At the HSE06 level, VTaO4 [P-4m2] (at 4.5 GPa) (remark: doubtful: the step to a band edge, which was taken from another method's bands, may not hold here) shows a computed band gap Eg of 2.57 eV. According to HSEsol, hexagonal Ge3Si [P-6m2] (+1.5% uniaxial deformation along [0001]) has a computed band gap Eg of 0.69 eV. According to HSE06@PBE, cubic lead zirconate [Pm-3m] (Pmmm prior to relaxation) has a computed band gap Eg of 3.50 eV. According to HSE06@PBE, orthorhombic SnGeO4 [Cmmm] has a computed band gap Eg of 2.76 eV. According to r2SCAN, tetragonal In2ScAlN4 (indium scandium aluminum nitride) [I-4] (lattice fixed to that of In2GaAlN4) has a computed band gap Eg of 2.30 eV. At the PBEsol level, ilmenite magnesium metastannate ((0001)-plane biaxial strain: -0.5%) shows a computed band gap Eg of 2.77 eV. When MgSnO3 (phase not stated) is measured, the optical gap is 3.38 eV (film, direct allowed, spray-deposited from 1:1 Mg:Sn solution, annealed at 500 C, Tauc plot). At the PBE level, GaMn [P4/mmm] (on the lattice of NiMn) shows a computed band gap Eg of 0.00 eV. At the HSE06@PBE level, Al3SbAs2 [P3m1] shows a computed band gap Eg of 1.33 eV. At the HSE06@PBE level, α-quartz SiO2 [P3221] (+1.5% uniaxial strain along [0001]) shows a computed band gap Eg of 7.64 eV. Experimentally, unstrained SiO2 (hexagonal, P3121) has a band gap of 8.9 eV (direct). According to HSE06, trigonal SiGe [P-3m1] has a computed band gap Eg of 0.68 eV. Experimentally, Si0.5Ge0.5 (alloy, amorphous) has an optical gap of 1.45 eV (film, hydrogenated a-Si,Ge:H, about 50 at.% Ge, glow discharge, Tauc plot). At the HSE06@PBE level, trigonal MgZnO2 (magnesium zinc oxide) [P3m1] shows a computed band gap Eg of 3.58 eV. As measured, MgZnO2 (alloy, P63mc) has a band gap of 4.5 eV (film). According to PBE+D3(BJ), trigonal Ga4Se3S [P3m1] ((0001)-plane biaxial strain: -1%) has a computed band gap Eg of 1.14 eV. At the PBE+D3(BJ) level, HfTi4S3Se7 [P3m1] (-1.2% biaxial strain in the (0001) plane) shows a computed band gap Eg of 0.00 eV. According to PBEsol, rhombohedral Al2SbP [R3m] (Pm ordered phase, 50% dissimilar pairs) has a computed band gap Eg of 0.36 eV. According to HSE06, orthorhombic lead titanate (PbTiO3) [Amm2] has a computed band gap Eg of 3.04 eV. At the r²SCAN+rVV10 level, rhombohedral SnPbBr2I2 [R3m] shows a computed band gap Eg of 2.39 eV. According to PBEsol, ZrGeO4 [Cmmm] has a computed band gap Eg of 1.02 eV. According to HSE06@PBE, orthorhombic TaNbO5 (tantalum niobium oxide) [Pmc2_1] ((010) biaxial strain, ε∥ = +3%, ε⊥ = 0) has a computed band gap Eg of 4.48 eV. At the HSE06 level, tetragonal PZT 50/50 (Pb2ZrTiO6) [P4mm] shows a computed band gap Eg of 3.06 eV. According to r²SCAN+rVV10, Pb2Bi2Te5 [P-3m1] has a computed band gap Eg of 0.00 eV. At the WC level, monoclinic HfSi3O8 [C2/m] shows a computed band gap Eg of 3.38 eV. At the LDA level, tetragonal LaOBiSe2 [P4/nmm] (lattice fixed to that of LaOBiS2) shows a computed band gap Eg of 0.22 eV. At the r2SCAN level, orthorhombic Ba3SrTi2O8 (barium strontium titanium oxide) [Amm2] (lattice fixed to that of Ba3SrZr2O8) shows a computed band gap Eg of 2.11 eV. According to r2SCAN, monoclinic Sn3Ge2SiN8 [Pm] ((001)-plane biaxial strain: -2%) has a computed band gap Eg of 1.50 eV. According to LDA, Al3AsSb2 [P3m1] has a computed band gap Eg of 0.32 eV. According to rSCAN, tetragonal FeCuBaYO5 [P4mm] (+3% uniaxial deformation along [001]) has a computed band gap Eg of 0.00 eV. According to r²SCAN+D3(BJ)-ATM, ZrSi2N4 [Pm] has a computed band gap Eg of 2.48 eV. At the HSE06@PBE level, Ruddlesden-Popper strontium orthostannate [I4/mmm] ((001)-plane biaxial strain: -1%) shows a computed band gap Eg of 4.61 eV. As measured, unstrained Sr2SnO4 (Cmce) has an optical gap of 4.6 eV (roughly, at an unstated temperature, by optical absorption). According to r²SCAN+rVV10, monoclinic ZrO2 [P21/c] has a computed band gap Eg of 4.12 eV. As measured, it has a band gap of 5.5 eV. According to HSE06@PBE, monoclinic CdMg2ZnO4 (cadmium magnesium zinc oxide) [Pm] (+1.12% shear, axes [010] and [001]) has a computed band gap Eg of 2.96 eV. At the PBEsol level, rhombohedral Ti2Mo2CN3 [R3m] shows a computed band gap Eg of 0.00 eV. At the HSE06@PBE level, rhombohedral MgHgS2 (magnesium mercury sulfide) [R3m] (-1.6% uniaxial deformation along [11-20]) shows a computed band gap Eg of 1.74 eV.